| Compound | Space group | Case | experimental value | Method | Remark | Result |
|---|---|---|---|---|---|---|
| rhombohedral Ta4Mo2RuCo | No. 166 | +2% biaxial strain in the (0001) plane | - | PBEsol | - | (0001) out-of-plane strain -1.706 % |
| Zn2TeS | P-4m2 | - | - | PET-OMat-S (machine-learned potential) | without LO-TO splitting | maximum zone-center phonon frequency (no LO-TO splitting) 247 1/cm |
| monoclinic FeTi2S4 | No. 12 | +1% biaxial strain in the (001) plane | - | LDA | - | atomic volume 14.5 Å3/atom |
| trigonal ordered ReSe1.5Te0.5 | No. 156 | - | - | PBE | - | electronic density of states near the Fermi level (within about 0.2 eV) 0.797 states/eV per atom; spin polarisation near the Fermi level 16.68 %; largest local spin magnetic moment μ_spin 0.329 μB |
| GaBNAs | P-6m2 | +2% uniaxial strain along [11-20], other dimensions held | - | PET-OMAD-S+D3(BJ) (machine-learned potential) | without LO-TO splitting | maximum zone-center phonon frequency (no LO-TO splitting) 882 1/cm |
| zinc-blende GaAs | No. 216 | -1% biaxial strain in the (001) plane | unstrained GaAs (F-43m): highest zone-centre phonon = 267.5 cm⁻¹ (zone-centre TO phonon) | LDA | without LO-TO splitting | maximum zone-center phonon frequency (no LO-TO splitting) 274 1/cm |
| AlGaMgO4 | R3m | - | - | WC | doubtful: it includes the strain energy of another functional's geometry | formation energy -2.47 eV per atom |
| fcc Ca | No. 225 | - | shear modulus = 7.85 GPa (0 K), Young's modulus = 20.7 GPa (FCC, 298 K), C11 = 28 GPa, C12 = 16 GPa (single crystal) | r2SCAN | - | electronic density of states near the Fermi level (within about 0.2 eV) 1.197 states/eV per atom; mean Fermi speed 4.620 10⁵ m/s; arithmetic mean of the Voigt and Reuss shear moduli 9.04 GPa; polycrystalline Young's modulus (Hill) 23.27 GPa; elastic constant C11 22.85 GPa; elastic constant C12 15.89 GPa |
| Li3BN2 | I41/amd | - | - | PBEsol | - | static relative permittivity 13.2 |
| Ta2PdS6 | - | sheet, +3.2% biaxial strain in its plane | - | PBE | - | VBM depth below vacuum 5.72 eV |
| FeI2 | P-3m1 | -3% biaxial strain in the (0001) plane | unstrained FeI2 (CdI2 type, P-3m1): a = 4.048, c = 6.764 Å; unstrained FeI2 (P-3m1): density = 5.315 g/cm³ | rev-vdW-DF2 | - | lattice parameter a 3.841 Å; lattice constant c 6.746 Å; ρ 5.966 g/cc; mean nearest-neighbour distance 2.773 Å; shortest Fe–neighbor distance in the first coordination shell 2.773 Å; distance from iron to the furthest atom in its first coordination sphere 2.773 Å |
| tetragonal LuVCd | No. 107 | - | - | LDA | not the ground state | electronic density of states near the Fermi level (within about 0.2 eV) 1.463 states/eV per atom; mean Fermi speed 1.723 10⁵ m/s; spin polarisation near the Fermi level 8.70 %; largest local spin magnetic moment μ_spin 2.084 μB |